First-principles data

| crystal | symmetry | method | remark | result | expt. |
|---|---|---|---|---|---|
| calcium silver phosphide (CaAgP) | P4/nmm | r²SCAN | - | CBM effective mass 0.64 m_0 | - |
| barium praseodymium ruthenium oxide (Ba₂PrRuO₆) | C2/m | r²SCAN | 4f levels left out | hull distance 0.0 meV/atom; ρ 6.54 g/cc; M_tot (excl. 4f) 0.00 μB per formula unit | - |
| Zr2TiNbO | P4/mmm | r²SCAN | metallic, and in good metals electrons carry most of the heat | B/G 2.23; longitudinal sound velocity 6.04 km/s; S-wave velocity VS 3.20 km/s; mean sound velocity vm 3.58 km/s; characteristic Debye temperature Θ 416 K; minimum phonon thermal conductivity 1.1 W m-1 K-1 | - |
| C₁₂H₂₀N₂O₂ | C2/c | r2SCAN+rVV10 shifted to the HSE06 gap | - | refractive index at 589 nm in a direction 8° from the a axis 1.60; RI at 589 nm (along b) 1.60; n(589 nm) nearly ⊥ ab 1.68 | - |
| YMg4Ir | Pmma | r²SCAN | - | Fermi-level density of states g(EF) in the presence of SOC 0.53 per eV per atom; cohesion energy calculated with SO coupling 3.19 eV/atom | - |
| HfRh2Ir | P4/mmm | r²SCAN | - | rigidity modulus 140 GPa; elastic modulus 356 GPa; Poisson coefficient 0.27; ρ 15.8 g/cc; bulk modulus of elasticity 259 GPa; universal elastic anisotropy index 0.54 | - |
| C₁₀H₁₀N₄ | P2₁2₁2 | r2SCAN+rVV10 shifted to the HSE06 gap | - | a-axis refractive index at 589 nm 1.89; RI at 589 nm (along b) 2.00; refractive index n in the crystallographic c direction at λ = 589 nm 1.59 | - |
| boron subarsenide (B₆As) | - | r²SCAN | - | bulk modulus of elasticity 190 GPa | bulk modulus 150 GPa (powder, 300 K, synchrotron X-ray diffraction in a diamond anvil cell) |